monoclinic TaNb₂C₃ (space group P2/m) / PBEsol / cell volume per atom: 11.0 Å³ per atom
monoclinic Pt₄Ni₄Ge₃V₅ (space group Pm) / PBEsol / cell volume per atom: 13.1 Å³ per atom
monoclinic Cu₂H (space group C2/m) / PET-OMAD-S (machine-learned potential) / cell volume per atom: 8.4 Å³ per atom
2H-tungsten(IV) selenide (space group P6₃/mmc), under biaxial strain of -3.6% in the (0001) plane, other dimensions fixed / PBE0@PBE / calculated smallest direct gap: 2.744 eV; vs lab value: unstrained WSe2 (P63/mmc): smallest direct gap = 1.69 eV (0 K, reflectance of the A exciton)
orthorhombic Mg₂CrMoO₈ (space group Amm2), under uniaxial strain of -0.75% in the [100] direction / PBEsol / cell volume per atom: 12.5 Å³ per atom
orthorhombic Fe₂PtNi (space group Pmmm) / PET-OMat-S (machine-learned potential) (remark: without LO-TO splitting) / highest phonon wavenumber at q = 0 (without LO–TO splitting): 242 cm^-1
trigonal Hf₃ZrNb₂N₆ (space group P3m1), ε_biax = +2.4% in the (0001) plane / LDA / calculated E_g: 0.00 eV
monoclinic CaMgH₄ (space group P2₁/m), ε_biax = -2.25% in the (010) plane / PET-OMat-S (machine-learned potential) / cell volume per atom: 10.4 Å³ per atom
Cu3AsSe4 (space group I-42m), +2% biaxial strain in the (001) plane / r²SCAN / strain perpendicular to the (001) plane: -2.576 %
WMo₂S₆, isolated sheet, isotropic in-plane strain of +3.6% / PBE / hole effective mass m_h* harmonically averaged over directions: 1.887 m_e / strain energy: 35.95 meV/atom / mean normal membrane stress (tension positive): 5.236 N/m
In2AlP2As (space group P3m1), at 1 GPa / MACE-MPA-0 (machine-learned potential) / cell volume per atom: 25.1 Å³ per atom
hexagonal InY₆Li (space group P6̄m2) / PBE / elastic stiffness coefficient c33: 67.11 GPa / elastic stiffness coefficient c44: 21.40 GPa
orthorhombic EuSiAs (space group Pnma) / PBE+U / enthalpy of formation: -0.53 eV atom⁻¹
wurtzite CdS (space group P63mc), +2.25% shear strain between [11-20] and [0001] / PBE / hole effective mass m_h* harmonically averaged over directions: 0.346 m_e / strain energy: 0.609 meV/atom / shear stress component: 0.336 GPa; vs lab value: unstrained CdS (P63mc): hole mass = 0.8 m_e (density-of-states)
tetragonal ThSi₂ (thorium disilicide) (space group I4/mmm) / PET-OMat-S (machine-learned potential) / E − E(I41/amd): 347.4 meV/atom
orthorhombic NbReS₂Te₂ (space group Pmn2₁), ε_biax = -1.2% in the (001) plane / r2SCAN+D3(BJ) / distance from Nb to its farthest first-shell neighbor: 2.869 Å / strain perpendicular to the (001) plane: 1.011 %